According to r2SCAN+rVV10, tetragonal Ba2MgAg3Bi4 (space group P-4m2) has a K0 of 49 GPa. At the DFT-r2SCAN level, orthorhombic Mg3Pt5 (space group Cmmm) shows a K0 of 169 GPa. According to DFT-r2SCAN, orthorhombic Bi2O2S (space group Pnnm) has a K0 of 57 GPa. According to DFT-r2SCAN, monoclinic BaSrLuBiO6 (space group Pc) has a K0 of 132 GPa. At the DFT-r2SCAN level, SmIn2Bi (space group P4/mmm) shows a K0 of 56 GPa. According to r2SCAN+rVV10, monoclinic Ag2CdGeSe4 (space group Pc) has a K0 of 51 GPa. At the r2SCAN+rVV10 level, rhombohedral AlS (space group R3m) shows a K0 of 35 GPa. At the DFT-r2SCAN level, monoclinic Ni8Rh3 (space group C2/m) shows a K0 of 224 GPa. According to DFT-r2SCAN, Sr2Al2SiO7 (space group P21) has a K0 of 106 GPa. At the r2SCAN+rVV10 level, rhombohedral CsHoTe2 (space group R-3m) shows a K0 of 32 GPa. At the DFT-r2SCAN level, orthorhombic Li2La2Si3 (space group Cmcm) shows a K0 of 66 GPa. At the r2SCAN+rVV10 level, orthorhombic Tl2S5 (space group P212121) shows a K0 of 20 GPa. According to r2SCAN+U+rVV10, cubic BiCu3Co4O12 (space group Im-3) has a K0 of 221 GPa. At the DFT-PBEsol level, rhombohedral V2NH (space group R-3m) shows a K0 of 271 GPa. At the r2SCAN+rVV10 level, triclinic InI7 (space group P-1) shows a K0 of 12 GPa. At the r2SCAN+rVV10 level, orthorhombic RbNbSe3 (space group Cmc21) shows a K0 of 22 GPa. At the r2SCAN+rVV10 level, monoclinic Sr2Cu2ZrSe5 (space group C2/m) shows a K0 of 56 GPa. Experimentally, La2Zr2O7 (Fd-3m) has a bulk modulus of 168 GPa (powder, synchrotron XRD in a diamond anvil cell). According to DFT-r2SCAN, monoclinic La2Zr2O7 (space group C2/m) has a K0 of 99 GPa. At the DFT-r2SCAN level, monoclinic Hf2PtCu (space group P21/m) shows a K0 of 163 GPa. At the DFT-r2SCAN level, monoclinic Mo2As3P (space group Cm) shows a K0 of 160 GPa. According to DFT-r2SCAN, RbCuZrTe3 (space group Cmcm) has a K0 of 27 GPa. At the r2SCAN+rVV10 level, tetragonal Sc2O (space group I41/amd) shows a K0 of 123 GPa. At the DFT-PBEsol level, orthorhombic CaRhBi (space group Pnma) shows a K0 of 80 GPa. At the DFT-r2SCAN level, Ti2TaMo2 (space group R-3m) shows a K0 of 184 GPa. According to DFT-r2SCAN, tetragonal TiMnGa2 (space group P4/mmm) has a K0 of 108 GPa. According to DFT-r2SCAN, rhombohedral Al2(CN2)3 (space group R-3c) has a K0 of 113 GPa. According to DFT-r2SCAN, orthorhombic TiTa4B6 (space group Cmmm) has a K0 of 292 GPa. At the DFT-r2SCAN level, YBiO4 (space group P2/c) shows a K0 of 134 GPa. At the DFT-r2SCAN level, tetragonal Fe3Ni13 (space group P4/mmm) shows a K0 of 212 GPa. According to DFT-r2SCAN, orthorhombic CsYZnTe3 (space group Cmcm) has a K0 of 20 GPa. According to r2SCAN+rVV10, Ga2SbSe4 (space group P4/nnc) has a K0 of 27 GPa. According to DFT-PBEsol, Sc4ZnS2 (space group Cmcm) has a K0 of 90 GPa.